Computed values

| Compound | Space group | Theory | Remark | Result | experiment |
|---|---|---|---|---|---|
| Mo4MnFe3Si4 | Pm | DFT-r2SCAN | - | maximum magnetic moment on an individual atom 2.83 μB; spontaneous magnetization 0.00 T; modulus of the electron spin polarization P(EF) 0.00 %; ferromagnetic stabilization energy relative to the lowest competing magnetic order -39 meV per magnetic atom | - |
| NaCoTaO4 | Pc | r2SCAN+U | the magnetic order is undecided | maximum magnetic moment on an individual atom 2.46 μB; spontaneous magnetization 0.14 T; ferromagnetic stabilization energy relative to the lowest competing magnetic order -43 meV per magnetic atom | - |
| SnFeNiMgSe₄ | Pmm2 | r2SCAN+rVV10 | the magnetic order is undecided | maximum magnetic moment on an individual atom 3.17 μB; spontaneous magnetization 0.02 T; modulus of the electron spin polarization P(EF) 46 %; ferromagnetic stabilization energy relative to the lowest competing magnetic order -224 meV per magnetic atom | - |
| Ru₂TiCrSrBa₂KO₁₂ | Cmme | DFT-r2SCAN | - | maximum magnetic moment on an individual atom 2.13 μB; spontaneous magnetization 0.00 T; ferromagnetic stabilization energy relative to the lowest competing magnetic order -251 meV per magnetic atom | - |
| CuNi2O3 | C2/m | r2SCAN+U | - | maximum magnetic moment on an individual atom 1.64 μB; spontaneous magnetization 0.00 T | - |
| titanium niobium antimonide (Ti₃Nb₂Sb) | Pmm2 | DFT-r2SCAN | the magnetic order is undecided | maximum magnetic moment on an individual atom 0.63 μB; spontaneous magnetization 0.00 T; modulus of the electron spin polarization P(EF) 0.00 %; ferromagnetic stabilization energy relative to the lowest competing magnetic order -2 meV per magnetic atom | - |
| barium lutetium oxide (Ba₂LuO₅) | P1 | DFT-r2SCAN | the magnetic order is undecided | maximum magnetic moment on an individual atom 0.24 μB; spontaneous magnetization 0.04 T; modulus of the electron spin polarization P(EF) 68 %; ferromagnetic stabilization energy relative to the lowest competing magnetic order 0.0 meV per magnetic atom | - |
| neodymium copper oxide (Nd₂Cu₂O₅) | Pbam | DFT-r2SCAN | 4f moments left out | maximum magnetic moment on an individual atom 0.52 μB; spontaneous magnetization 0.00 T; ferromagnetic stabilization energy relative to the lowest competing magnetic order -98 meV per magnetic atom | - |
| silver copper palladium oxide (AgCuPdO₂) | P2 | DFT-r2SCAN | - | maximum magnetic moment on an individual atom 0.58 μB; spontaneous magnetization 0.00 T; modulus of the electron spin polarization P(EF) 0.00 % | - |
| LaMnSbTe | Pmmn | r2SCAN+rVV10 | - | maximum magnetic moment on an individual atom 4.16 μB; spontaneous magnetization 0.00 T; ferromagnetic stabilization energy relative to the lowest competing magnetic order -283.4 meV per magnetic atom | - |
| RbMnAs | P4/nmm | r2SCAN+rVV10 | - | maximum magnetic moment on an individual atom 4.09 μB; spontaneous magnetization 0.00 T; ferromagnetic stabilization energy relative to the lowest competing magnetic order -354 meV per magnetic atom | ordered moment = 4.05 μB (for Mn, at 10.6 K, by neutron diffraction) |
| InRuO3 | Pnma | r2SCAN+rVV10 | - | maximum magnetic moment on an individual atom 0.62 μB; spontaneous magnetization 0.21 T; modulus of the electron spin polarization P(EF) 100 %; ferromagnetic stabilization energy relative to the lowest competing magnetic order 10 meV per magnetic atom | - |
| Fe₂Sr₂As₃P | Pm | DFT-r2SCAN | - | maximum magnetic moment on an individual atom 2.79 μB; spontaneous magnetization 0.00 T; modulus of the electron spin polarization P(EF) 0.00 %; ferromagnetic stabilization energy relative to the lowest competing magnetic order -300 meV per magnetic atom | - |
| Cr₂C₃O₉ | P3̄c1 | r2SCAN+U+rVV10 | - | maximum magnetic moment on an individual atom 2.39 μB; spontaneous magnetization 0.00 T; ferromagnetic stabilization energy relative to the lowest competing magnetic order -1.4 meV per magnetic atom | - |
| Ge₂MoO₆ | C2/c | r2SCAN+U | - | maximum magnetic moment on an individual atom 1.07 μB; spontaneous magnetization 0.20 T; ferromagnetic stabilization energy relative to the lowest competing magnetic order 1 meV per magnetic atom | - |
| lithium nickel copper nitride (Li₆Ni₂CuN₃) | R3̄ | DFT-r2SCAN | - | maximum magnetic moment on an individual atom 0.65 μB; spontaneous magnetization 0.00 T; modulus of the electron spin polarization P(EF) 0.00 %; ferromagnetic stabilization energy relative to the lowest competing magnetic order -12 meV per magnetic atom | - |